DFT results

## Eu2SiO4 (P21)
PBE results
magnetization M: 2.00 Bohr magnetons per atom
expt.: Eu2SiO4 (orthorhombic, Pnma): saturation moment per atom 1.86 μB (single crystal, 0 K)

## Br2Sn (#176)
HSE06 results
calculated electronic band gap: 3.19 eV
expt.: Br2Sn (Pnma): band gap 3.4 eV (powder, 300 K, diffuse reflectance)

## As3CsGa4S2 (#115)
r2SCAN+rVV10 results
enthalpy of formation: -0.72 eV per atom

## KO3V (#148)
r2SCAN results
magnetization M: 0.00 Bohr magnetons per atom

## Rb2MgSiS4 (C2)
HSE06 results
calculated smallest direct band-gap energy Eg,dir: 4.33 eV

## B2CaO4(I)
r2SCAN results
average volume per atom: 11.0 A^3/atom
expt.: volume 10.98 Å³/atom (diffraction)

## Na3NiO4 (#31)
r2SCAN+U results
density: 3.21 g/cc
ΔE vs. competing phases: 193 meV/atom

## AsFSr2 (#63)
r2SCAN results
average volume per atom: 25.9 A^3/atom

## LaI2 (P-3m1), no spin
r2SCAN+rVV10 results
enthalpy of formation: -1.58 eV per atom

## CsF7Fe2 (#63)
r2SCAN+U results
calculated electronic band gap: 3.22 eV

## FeO6RuSr2 (#123)
r2SCAN+U results
maximum magnetic moment on an individual atom: 3.86 μ_B
magnetization: 0.00 T
absolute value of the spin polarization at EF: 0.0 %
energy change from FM to the most stable non-FM ordering: -67.1 meV per magnetic atom

## AsSr3Te2 (#193)
PBE results
average volume per atom: 36.2 A^3/atom

## Al2BeO6Ti (#2)
r2SCAN results
average volume per atom: 8.8 A^3/atom

## AlFe2Hf (#225), treated as non-magnetic
r2SCAN results
enthalpy of formation: -0.13 eV per atom

## As2Sr2TeTh (#164)
r2SCAN+rVV10 results
average volume per atom: 31.5 A^3/atom

## corundum-type Co2O3
r2SCAN results
enthalpy of formation: -1.32 eV per atom

## AuLaS2 (#194)
r2SCAN results
magnetization M: 0.00 Bohr magnetons per atom

## K2PtSe2 (#71)
HSE06 results
calculated smallest direct band-gap energy Eg,dir: 2.62 eV

## RbNa2BO3 (Pmmn)
r2SCAN+rVV10 results
density: 2.46 g/cc
ΔE vs. competing phases: 222 meV/atom
cohesive energy per atom: 4.52 eV per atom

## KSc2InTe4 (P2/m)
HSE06 results
calculated smallest direct band-gap energy Eg,dir: 0.87 eV

## BHf2Te MAX phase
r2SCAN results
density: 11.00 g/cc
ΔE vs. competing phases: -27 meV/atom
cohesive energy per atom: 6.16 eV per atom
total density of states (TDOS) at EF: 0.47 per eV per atom

## Co4KO8 (#87)
r2SCAN results
enthalpy of formation: -1.36 eV per atom

## AuF6Fe (#87)
r2SCAN linear response results
magnon band width W_mag (linear-response method): 373 meV
Curie-Weiss temperature from linear response: -489 K
Dsw (linear response): 1128 meV Å²
mean-field TC from linear-response exchange parameters: 992 K

## MnPtSi (#62)
r2SCAN results
shear modulus G: 51 GPa
modulus of elasticity in tension: 136 GPa

## HgRb2S2 (#139)
HSE06 results
calculated smallest direct band-gap energy Eg,dir: 3.08 eV

## AlO4Sb (#65)
r2SCAN results
magnetization M: 0.00 Bohr magnetons per atom

## Mn2TiReO6 (R3)
r2SCAN+U results
calculated smallest direct band-gap energy Eg,dir: 1.81 eV

## Cs2Pd2Se5 (#69)
HSEsol results
average volume per atom: 28.7 A^3/atom

## PdRb2Se2 (#71)
HSE06 results
calculated smallest direct band-gap energy Eg,dir: 2.42 eV

## CaMo2O4 (Fd-3m)
r2SCAN+U results
calculated electronic band gap: 3.03 eV

## CrNa3O4 (#121)
r2SCAN results
average volume per atom: 14.5 A^3/atom

## Ba4Mn2Nb2O11 (#12)
r2SCAN+U results
maximum magnetic moment on an individual atom: 3.99 μ_B
magnetization: 0.00 T
energy change from FM to the most stable non-FM ordering: -23 meV per magnetic atom